First-principles data

[WC] cobalt (No. 225): volume per atom = 10.4 Å³/atom [expt.: volume = 11.17 Å³/atom (diffraction)]
[r2SCAN] CuBiO2 (No. 71), (010)-plane biaxial strain: -1.5%: hole eff. mass (directional harmonic avg.) = 1.358 m0, E_strain = 4.944 meV per atom, direction-averaged in-plane stress σ_ip (positive for tension) = -3.002 GPa
[PBEsol] zinc-blende aluminum nitride, +2.4% [111] uniaxial strain: E_strain = 7.640 meV per atom, uniaxial stress σ (positive in tension) = 9.834 GPa
[PET-OMat-S (machine-learned potential)] Ba4BiSb (No. 107), ε_biax = -3% in the (001) plane, all other strains zero: E_strain = 12.37 meV per atom, direction-averaged in-plane stress σ_ip (positive for tension) = -1.560 GPa
[PBEsol] PbWO5 (No. 6), same cell size and shape as HfWO5: effective mass of electrons = 0.50 m0
[r2SCAN] Hf2WMo3N6 (No. 156), +1.6% [0001] uniaxial strain: volume per atom = 10.7 Å³/atom
[PBEsol] Hf2ZrGeO8 (Cmmm): hole eff. mass (directional harmonic avg.) = 2.011 m0
[PBE] KAgMnS2 (No. 119) (remark: not the ground state): hole eff. mass (directional harmonic avg.) = 1.670 m0, highest spin moment of any atom = 4.082 Bohr magnetons
[SevenNet-0 (machine-learned potential)] germanium (No. 206): lowest optical-branch frequency at the BZ center (negative for an imaginary mode) = 55.28 cm⁻¹
[PBEsol] PtIrGe2 (Pmc21), +1.6% biaxial strain in the (001) plane: volume per atom = 16.1 Å³/atom
[GFN1-xTB (tight binding)] Si2CGe (No. 122), (001)-plane biaxial strain: +2%: volume per atom = 16.4 Å³/atom
[r2SCAN] Al4PAs2Sb (No. 25): heat of formation = -0.53 eV atom⁻¹
[PBE] CoAg (No. 99): DOS near E_F (about ±0.2 eV) = 0.934 states/eV per atom, spin polarisation near the Fermi level = -65.86 %, highest spin moment of any atom = 1.720 Bohr magnetons
[r2SCAN] TiMoNb3Ru5 (No. 6): DOS near E_F (about ±0.2 eV) = 0.622 states/eV per atom
[LDA] AgGaOTe (R3m) (remark: doubtful): longest Ag–X distance (X = first-shell neighbor) = 3.261 Å
[PBEsol] HgLi5 (P-6m2): DOS near E_F (about ±0.2 eV) = 0.448 states/eV per atom
[PBE+rVV10L] bismuth monoselenide (No. 194): heat of formation = -0.17 eV atom⁻¹ [expt.: BiSe (P-3m1): formation enthalpy = -44 kJ/mol, or -0.228 eV/atom (298.15 K, solution calorimetry)]
[PBEsol] VMoSe4, atomically thin sheet: magnetization M = 0.00 μB/atom
[RPBE] Ga2B2N3P (No. 8), same cell size and shape as Al2B2N3P: hole eff. mass (directional harmonic avg.) = 0.480 m0
[r2SCAN] 1T-palladium diselenide, pressure: 3 GPa: DOS near E_F (about ±0.2 eV) = 0.395 states/eV per atom
[HSE06@PBE] HgCd3S4 (No. 8): theoretical lowest direct bandgap = 1.494 eV
[rVV10] h-boron nitride (No. 194) (remark: doubtful): cell length c = 6.638 Å [expt.: a = 2.504, c = 6.661 Å (hexagonal (layered))]
[PBEsol] CoNiSi4 (No. 166), (10-10)-plane biaxial strain: -2%: theoretical energy band gap = 0.00 eV
[SevenNet-l3i5 (machine-learned potential)] TiHfCO (R3m) (remark: without LO-TO splitting): highest optical phonon frequency at Γ = 636 cm⁻¹
[PBE+D3(BJ)] cadmoselite (cadmium selenide), (0001)-plane biaxial strain: +2.4%: effective mass of electrons = 0.06 m0 [expt.: unstrained CdSe (P63mc): electron mass = 0.13 m_e (at Γ)]
[MACE-MPA-0 (machine-learned potential)] Ta3VO10 (No. 6): volume per atom = 13.8 Å³/atom
[PBE+U] Gd2Zn6Si3 (P-62m): magnetization M = 0.00 μB/atom
[Stillinger-Weber (force field)] wurtzite zinc sulfide, shear strain of +1.2% between the [11-20] and [1-100] directions: lowest optical-branch frequency at the BZ center (negative for an imaginary mode) = 84.77 cm⁻¹
[optB88-vdW] VReS4, atomically thin sheet, uniaxial strain of +3% parallel to the shortest primitive vector: theoretical lowest direct bandgap = 1.219 eV
[GLLB-SC] GeHf2O6 (No. 5), ε_biax = +3.6% in the (100) plane, all other strains zero: theoretical energy band gap = 7.95 eV
[HSEsol] KCd4P3 (No. 166), (0001)-plane biaxial strain: +3%: theoretical lowest direct bandgap = 0.190 eV
[PBE] cerussite (lead carbonate) (No. 62): longest Pb–X distance (X = first-shell neighbor) = 2.803 Å